Formula & Space group & Theory & Remark & Maximum zone-center phonon frequency (no LO-TO splitting) [cm^-1] & experimental value \\
\hline
CaO2 & I4/mmm & HSE06 & without LO-TO splitting & 965 & - \\
monoclinic LaSBr & P2$_{1}$/c & r2SCAN & without LO-TO splitting & 304 & - \\
triclinic PbGa$_{2}$GeS$_{6}$ & P1 & r2SCAN+rVV10 & without LO-TO splitting & 424 & - \\
MgP2O6 & P43212 & r2SCAN+rVV10 & without LO-TO splitting & 1261 & - \\
orthorhombic Rb$_{7}$CaLu$_{6}$F$_{27}$ & Immm & r2SCAN & without LO-TO splitting & 545 & - \\
LiSnBr3 & R3c & r2SCAN+rVV10 & without LO-TO splitting & 267 & - \\
orthorhombic Be$_{7}$SiN$_{6}$ & Pmn2$_{1}$ & r2SCAN & without LO-TO splitting & 1104 & - \\
tetragonal CsBF$_{4}$ & P4/n & r2SCAN & without LO-TO splitting & 1077 & - \\
monoclinic HgTe$_{2}$O$_{5}$ & P2$_{1}$/c & r2SCAN+rVV10 & without LO-TO splitting & 778 & - \\
TlPb2Se2Cl & I4/mmm & r2SCAN & without LO-TO splitting & 142 & - \\
hexagonal Sc$_{2}$O$_{2}$S & P6$_{3}$/mmc & r2SCAN & without LO-TO splitting & 624 & - \\
tetragonal LuIn$_{6}$P$_{7}$S$_{28}$ & I$\bar{4}$ & r2SCAN+rVV10 & without LO-TO splitting & 568 & - \\
tetragonal NaMgF$_{3}$ & P4/mbm & r2SCAN & without LO-TO splitting & 548 & - \\
CsTaO3 & Pm-3m & r2SCAN & without LO-TO splitting & 432 & - \\
tetragonal ThNF & P4/nmm & HSE06 & without LO-TO splitting & 606 & - \\
monoclinic AuRhS$_{2}$ & C2/m & r2SCAN & without LO-TO splitting & 391 & - \\
TlSe-type TlS & - & r2SCAN+rVV10 & without LO-TO splitting & 304 & - \\
MgSiO3 & Pbcn & r2SCAN & without LO-TO splitting & 1158 & MgSiO3 (R-3): highest zone-centre phonon = 802 cm⁻¹ (powder, 293 K, Raman spectroscopy) \\
monoclinic TlBO$_{2}$ & P2$_{1}$ & r2SCAN+rVV10 & without LO-TO splitting & 1416 & - \\
tetragonal MgWO$_{4}$ & I4$_{1}$/a & r2SCAN & without LO-TO splitting & 905 & MgWO4 (wolframite, P2/c): highest zone-centre phonon = 916.8 cm⁻¹ (highest Raman-active mode (Ag); infrared modes not listed, Raman spectroscopy) \\
hexagonal CsSb$_{4}$O$_{6}$I & P6/mmm & r2SCAN+rVV10 & without LO-TO splitting & 731 & - \\
rhombohedral BaTiO$_{3}$ & R3m & r2SCAN & without LO-TO splitting & 541 & highest zone-centre phonon = 522 cm⁻¹ (single crystal, Raman scattering) \\
tetragonal Rb$_{2}$CdF$_{4}$ & I4/mmm & r2SCAN & without LO-TO splitting & 430 & - \\
monoclinic Ra$_{2}$LaI$_{2}$Br$_{5}$ & P2$_{1}$/m & r2SCAN+rVV10 & without LO-TO splitting & 153 & - \\
tetragonal RbSc$_{2}$NTe$_{2}$ & P4/mmm & r2SCAN & without LO-TO splitting & 381 & - \\
anti-Ruddlesden-Popper Ca$_{4}$Sb$_{2}$O & - & r2SCAN & without LO-TO splitting & 342 & - \\
trigonal GeB$_{2}$O$_{5}$ & P3$_{2}$21 & r2SCAN & without LO-TO splitting & 1421 & - \\
orthorhombic Mg$_{2}$TaN$_{3}$ & Immm & r2SCAN & without LO-TO splitting & 693 & - \\
triclinic NaTe$_{2}$O$_{6}$ & P1 & r2SCAN & without LO-TO splitting & 767 & - \\
orthorhombic NaBeBN$_{2}$ & Ima2 & r2SCAN & without LO-TO splitting & 1326 & - \\
triclinic LiBe$_{3}$AlS$_{5}$ & P1 & r2SCAN & without LO-TO splitting & 592 & - \\
tetragonal Na$_{2}$Tl$_{2}$OBr$_{2}$ & I4/mmm & r2SCAN+rVV10 & without LO-TO splitting & 330 & - \\